{"compound": "Zr3Pd3GeSi2", "space_group": "Imm2", "method": "r²SCAN", "onset of strong absorption (10 per μm) [eV]": 1.688, "reflectance at 589 nm [%]": 49.95, "refractive index at 589 nm": 5.107, "extinction coefficient at 589 nm": 1.876, "refractive index at 193 nm": 1.856, "extinction coefficient at 193 nm": 2.505}
{"compound": "TiNbZnSn", "space_group": "Pmmm, no. 47", "method": "optPBE-vdW", "density of states within about 0.4 eV of the Fermi level [states/eV per atom]": 0.542}
{"compound": "Ti9NbZn2", "space_group": "P4/mmm, no. 123", "method": "PBEsol", "density of states within about 0.4 eV of the Fermi level [states/eV per atom]": 1.306}
{"compound": "PdCu6", "space_group": "R-3m", "system": "Zn substituting for Cu (site 3 of 3), 1 in 24", "method": "r²SCAN", "density of states within about 0.4 eV of the Fermi level [states/eV per atom]": 0.288}
{"compound": "ordered Sr0.8Ca0.2S", "space_group": "I4/mmm, no. 139", "system": "(100) slab, t_film = 8.4 Å", "method": "optB88-vdW", "remark": "doubtful: it includes the strain energy of another functional's geometry", "surface energy [J/m²]": 1.02}
{"compound": "CaZn2Al2", "space_group": "P4/nmm, no. 129", "system": "(110) slab, t_film = 6.2 Å", "method": "r²SCAN+D3(BJ)", "remark": "doubtful", "density of states within about 0.2 eV of the Fermi level [states/eV per atom]": 0.477}
{"compound": "Ti3NbFe2", "space_group": "P4/mmm, no. 123", "system": "(110) slab, t_film = 10.4 Å", "method": "PBEsol", "density of states within about 0.2 eV of the Fermi level [states/eV per atom]": 0.824}
{"compound": "MgZn2O3", "space_group": "I4/mmm, no. 139", "system": "indium replacing zinc (In_Zn), 1 out of 10", "method": "HSE06", "calculated widest gap near the Fermi level [eV]": 2.684, "calculated gap between filled and empty levels [eV]": 0.000, "experiment": "MgZn2O3 (alloy, P63mc): band gap 3.99 eV (film, optical transmission)"}